Task: estimate the DFT (LDA) result for Al2SeS [#187].
Answer: volume 22.3 Å³ per atom

Experiment gives unstrained SiO2 (P6222) a volume of 13.23 Å³/atom (diffraction).
Q: What does non-SCC DFTB (tight binding) give for high quartz (silica) (+0.8% (10-10) biaxial strain)?
A: The volume is 13.1 Å³ per atom.

Task: estimate the DFT (PBE) result for Ag10Cu2Sn3Sb [#6] (-0.8% [010] uniaxial strain).
Answer: volume 18.7 Å³ per atom

As measured, unstrained NbN (P-6m2) has a volume of 10.44 Å³/atom (diffraction).
Task: estimate the PET-MAD-S 1.6 (machine-learned potential) result for WC-type niobium nitride [#187] (-4.5% (0001) biaxial strain).
Answer: volume 10.2 Å³ per atom

In the lab, unstrained Li2CaSiO4 (I-42m) shows a volume of 10.33 Å³/atom (diffraction).
Q: What does PET-OMat-S (machine-learned potential) give for Li2CaSiO4 [P3121] (+2.4% uniaxial strain along [0001])?
A: The volume is 11.1 Å³ per atom.

Task: estimate the SevenNet-l3i5 (machine-learned potential) result for TiIr3O8 [#12] (+2.4% [010] uniaxial strain).
Answer: volume 11.0 Å³ per atom

Task: estimate the DFT (PBEsol) result for Cd2PI [#156] (+2% [11-20] uniaxial strain).
Answer: volume 31.2 Å³ per atom

Q: What does MACE-MPA-0 (machine-learned potential) give for SiGe [#15] (under an applied pressure of 2 GPa)?
A: The volume is 21.2 Å³ per atom.